GFN1-xTB (tight binding) predicts that MoSi3C4 in P3m1 (+3% shear strain between [11-20] and [1-100]) has a mean density of states in a window of roughly ±0.2 eV centred on EF of 0.413 states/eV per atom, an elastic strain energy of 2.803 meV/atom and a σ_shear of 2.631 GPa.
GGA-PBEsol gives Hf2SnGeO8 in Immm (at 5 GPa) a largest Sn–ligand distance in the first coordination shell of 2.090 Å and a ΔV/V0 of -2.235 %.
GGA-PBE predicts that CaFe2ZrO6 in R3 has a magnetic moment of 0.00 μ_B/atom.
PET-OMat-S+D3(BJ) (machine-learned potential) predicts that Bi3Sb5 in R3m has a G_Hill of 19.45 GPa, an E_Hill of 49.92 GPa, a second-order elastic constant C11 of 72.67 GPa, a second-order elastic constant C12 of 24.91 GPa, a second-order elastic constant C13 of 26.35 GPa and a second-order elastic constant C33 of 50.21 GPa.
GGA-PBEsol predicts that Hf3Ta3C4 in P3m1 has a calculated VBM–CBM gap of 0.00 eV.
rev-vdW-DF2 gives MoReSe2Te2 in P3m1 a mean density of states in a window of roughly ±0.2 eV centred on EF of 0.612 states/eV per atom.
PBE+D3(BJ) predicts that W2S3Se in Cm (-1% biaxial strain in the (100) plane) has an elastic strain energy of 3.426 meV/atom and an average in-plane stress (tensile positive) of -2.917 GPa.
GGA-PBE gives Mo4Se3Te5 in P3m1 (remark: doubtful: it includes the strain energy of another functional's geometry) a ΔHf of -0.37 eV atom⁻¹.
r²SCAN predicts that AlBAs2 in I212121 (-3% uniaxial strain along [001]) has a calculated minimum direct band gap of 0.882 eV.
GGA-PBE predicts that B27 titanium monosilicide (at 6 GPa) has an atomic volume of 14.3 Å³ per atom.
GW (G0W0@PBE) predicts that titanium(IV) oxide (TiO2) in P42/nmc has a calculated minimum direct band gap of 3.909 eV. In the lab, TiO2 (anatase, I41/amd) shows a smallest direct gap of 3.98 eV (experiment quoted from earlier work).
DFT-LDA gives Fe3TlSe3 in P63/m (spins alternating (0001) planes) a calculated VBM–CBM gap of 0.00 eV.
PET-MAD-S 1.6 (machine-learned potential) predicts that tetragonal silicon(IV) sulfide in I-42d has an atomic volume of 22.4 Å³ per atom. Experimentally, it has a volume of 21.34 Å³/atom (diffraction).
HSE06@PBE gives SnCdO2 in Cm (on the lattice of SnZnO2) a calculated minimum direct band gap of 2.367 eV.
revPBE+D3(BJ) gives CsPbI2Br perovskite in P4/mmm an atomic volume of 47.9 Å³ per atom. Measurements on CsPbI2Br (P21/m) find a volume of 48.16 Å³/atom (295 K, diffraction).
PBEsol0 gives Mg2STe in P3m1 a calculated minimum direct band gap of 2.916 eV.
GGA-PBEsol gives beta-antimony tritelluride a calculated VBM–CBM gap of 0.00 eV. Experimentally, Sb2Te3 (phase not stated) has a band gap of 0.3 eV (thermal gap, slowly crystallized samples; zero gap also reported).
MACE-MPA-0 (machine-learned potential) predicts that hafnium(III) nitride (HfN) in P63/mmc has a lowest zone-centre optic mode frequency (negative when imaginary) of 115.6 1/cm.
PBE+U gives LuEu2Ge3 in Fddd a lattice parameter a of 9.302 Å, a lattice parameter b of 16.13 Å and a unit cell dimension c of 16.72 Å.
GGA-PBE predicts that GeSi2O6 in C2 (+2% biaxial strain in the (001) plane) has an elastic strain energy of 2.081 meV/atom and an average in-plane stress (tensile positive) of 1.441 GPa.
DFT-LDA predicts that SnSiO4 in Cmmm has an atomic volume of 9.7 Å³ per atom.
PET-OMat-S (machine-learned potential) gives AgLi2N in P4/mmm a second-order elastic constant C44 of 15.32 GPa, a ν (Hill average) of 0.296, a polycrystalline longitudinal sound velocity of 4.714 km s⁻¹, a shear sound speed (polycrystalline) of 2.537 km s⁻¹ and a θD from elastic constants of 334.4 K.
GGA-PBE predicts that YScO3 in Pnma (+1.5% biaxial strain in the (001) plane) has a mh* (harmonic average over directions) of 1.020 m_0, an elastic strain energy of 4.734 meV/atom and an average in-plane stress (tensile positive) of 4.210 GPa.
PET-OMAD-S (machine-learned potential) predicts that Ta2VNb3C6 in C2/m (+1.5% biaxial strain in the (100) plane) has an atomic volume of 10.9 Å³ per atom.